{"compound": "rhombohedral InGaSe₂", "space_group": "R3m", "system": "atomically thin sheet, 1 monolayer", "method": "PBE+D3(BJ)", "cleavage energy [J/m2]": 0.31}
{"compound": "BiSbSe2Te", "space_group": "R3m", "system": "sheet, 3 layers", "method": "r2SCAN+D3(BJ)", "cleavage energy [J/m2]": 0.33}
{"compound": "AlBNSb", "space_group": "P3m1", "system": "(11-20) surface, 6.8 Å film", "method": "GGA-PBEsol", "ionization potential [eV]": 4.44}
{"compound": "monoclinic Na₃BSe₃", "space_group": "C2/c", "method": "LDA", "formation energy [eV/atom]": -0.77}
{"compound": "(1 0 0) orthorhombic VWN₂ surface", "space_group": "Imm2", "system": "film 8.5 angstroms in thickness", "method": "GGA-PBE", "surface energy [J/m2]": 2.51}
{"compound": "AuCuSn2", "space_group": "Imm2", "system": "(010) surface, 5.3 Å film", "method": "PW91", "work function [eV]": 4.19}
{"compound": "triclinic Hf₂ZrPtS₈", "space_group": "P1̄", "method": "PET-OMat-S+D3(BJ) (machine-learned potential)", "bulk modulus [GPa]": 46}
{"compound": "(101̄0) ε-TiO surface", "system": "film 15.6 angstroms in thickness", "method": "PET-OMat-S (machine-learned potential)", "surface energy [J/m2]": 1.53}
{"compound": "rhombohedral AuCd", "space_group": "R3̄m", "system": "neutral Cd on the Au site, simulation box of 32 atoms", "method": "WC", "density of states within about 0.4 eV of the Fermi level [states/eV per atom]": 0.278}
{"compound": "thenardite (Na2SO4)", "space_group": "Fddd", "system": "(010) surface, 4.8 Å film", "method": "WC", "ionization potential [eV]": 6.12}
{"compound": "body-centered cubic Li", "method": "GGA-PBEsol", "lattice constant a [Å]": 3.444, "density [g/cm³]": 0.564, "mean distance to the nearest neighbour [Å]": 2.983, "mean distance from Li to its 8 nearest neighbours [Å]": 2.983, "measured": "a = 3.51 Å (298 K), density 0.534 g/cm³ (at STP)"}
{"compound": "AlSb", "system": "P substitutional on Sb, sublattice concentration 1/16", "method": "LDA", "remark": "doubtful: it includes the strain energy of another functional's geometry", "substitution energy [eV]": -0.58}
{"compound": "monoclinic Be₄Zn₆SeS₃Te₆", "space_group": "Pm", "method": "revPBE", "calculated band gap [eV]": 0.62}
{"compound": "monoclinic In₅GaAl₂P₆As₂", "space_group": "Cm", "method": "SevenNet-l3i5 (machine-learned potential)", "volume [Å³/atom]": 24.9}
{"compound": "(112̄0) trigonal BaZrS₃ surface", "space_group": "P3m1", "system": "film 4.5 angstroms in thickness", "method": "GGA-PBEsol", "electron affinity [eV]": 2.82}
{"compound": "monoclinic Li₂ZnSi₂O₆", "space_group": "P2", "method": "RPBE", "remark": "doubtful", "hole mass (harmonic mean over directions) [m_e]": 2.086, "highest zone-centre vibration of the computed cell [cm⁻¹]": 1018}